DFT results

## monoclinic KNH2 (potassamide) (P21/m)
optB86b-vdW results
volume per atom: 13.0 Å³ per atom
experiment: volume = 13.86 Å³/atom (diffraction)

## orthorhombic Rb2O2 (dirubidium peroxide) (Immm)
r2SCAN meta-GGA results
volume per atom: 22.1 Å³ per atom

## triclinic NaKSb2S4 (P1)
r2SCAN meta-GGA results
volume per atom: 28.2 Å³ per atom

## tetragonal Pb2TlLa (P4/mmm)
r2SCAN meta-GGA results
volume per atom: 29.7 Å³ per atom

## orthorhombic ZnLuKSe3 (Cmcm)
HSE06 hybrid DFT results
volume per atom: 27.3 Å³ per atom

## orthorhombic BiSBr (bismuth thiobromide) (Pmmn)
r2SCAN+rVV10 results
volume per atom: 27.8 Å³ per atom
experiment: BiSBr (Pnma): volume = 26.00 Å³/atom (diffraction)

## monoclinic HgSb2S4 (C2/m)
r2SCAN+rVV10 results
volume per atom: 25.1 Å³ per atom

## CrVO4-type TiPO4 (Cmcm)
r2SCAN+rVV10 results
volume per atom: 11.0 Å³ per atom
experiment: volume = 11.09 Å³/atom (diffraction)

## PrNdSb2 (R-3m)
r2SCAN+rVV10 results
volume per atom: 32.8 Å³ per atom

## TlLa2IO8 (C2/m)
r2SCAN meta-GGA results
volume per atom: 15.2 Å³ per atom

## tetragonal SnMgY (I4/mmm)
r2SCAN meta-GGA results
volume per atom: 25.6 Å³ per atom

## orthorhombic Pb2SiS4 (lead thiosilicate) (Ibam)
r2SCAN meta-GGA results
volume per atom: 29.4 Å³ per atom
experiment: Pb2SiS4 (P21/c): volume = 24.43 Å³/atom (diffraction)

## tetragonal NbAlPbSrO6 (P4/nmm)
r2SCAN meta-GGA results
volume per atom: 11.9 Å³ per atom

## tetragonal CaRa2Si (P4/nmm)
r2SCAN meta-GGA results
volume per atom: 44.0 Å³ per atom

## LiLuTl2 (Fm-3m)
r2SCAN meta-GGA results
volume per atom: 23.3 Å³ per atom

## trigonal BiAgP2S6 (P312)
HSE06 hybrid DFT results
volume per atom: 27.2 Å³ per atom
experiment: BiAgP2S6 (P-1): volume = 21.67 Å³/atom (293 K, diffraction)

## tetragonal Cd2SiO4 (cadmium orthosilicate) (I-4)
HSE06 hybrid DFT results
volume per atom: 15.4 Å³ per atom

## chalcopyrite BeCN2
rev-vdW-DF2 results
volume per atom: 6.2 Å³ per atom

## orthorhombic AlScSi (Cmcm)
r2SCAN meta-GGA results
volume per atom: 17.2 Å³ per atom

## tetragonal Cu6PdLi (P4/mmm)
r2SCAN meta-GGA results
volume per atom: 11.9 Å³ per atom

## hexagonal SnMgK5Rb2 (P-6m2)
r2SCAN meta-GGA results
volume per atom: 68.8 Å³ per atom

## tetragonal Nd3CaON3 (P4/mmm)
r2SCAN meta-GGA results
volume per atom: 16.5 Å³ per atom

## cubic MgHo3C (Pm-3m)
r2SCAN meta-GGA results
volume per atom: 24.1 Å³ per atom

## monoclinic Ni2Mg3CaH8 (C2/c)
r2SCAN+rVV10 results
volume per atom: 10.1 Å³ per atom

## rhombohedral B3PS2 (R3m)
HSE06 hybrid DFT results
volume per atom: 14.1 Å³ per atom

## Na3Sc(BO3)2 (P21/c)
r2SCAN meta-GGA results
volume per atom: 11.5 Å³ per atom
experiment: volume = 11.13 Å³/atom (153 K, diffraction)

## rhombohedral Mg4Na3RbF12 (R3)
r2SCAN meta-GGA results
volume per atom: 11.9 Å³ per atom

## rhombohedral ScAgS2 (R-3m)
r2SCAN meta-GGA results
volume per atom: 19.4 Å³ per atom

## SrLaTe2 (P4/nmm)
DFT (PBE) results
volume per atom: 35.7 Å³ per atom

## tetragonal NbRb2O3F (I4mm)
r2SCAN meta-GGA results
volume per atom: 16.6 Å³ per atom

## spinel Ti2CuS4
r2SCAN meta-GGA results
volume per atom: 17.8 Å³ per atom
experiment: volume = 17.89 Å³/atom (293 K, diffraction)

## tetragonal ScHg2CsCl6 (I-4m2)
r2SCAN+rVV10 results
volume per atom: 36.5 Å³ per atom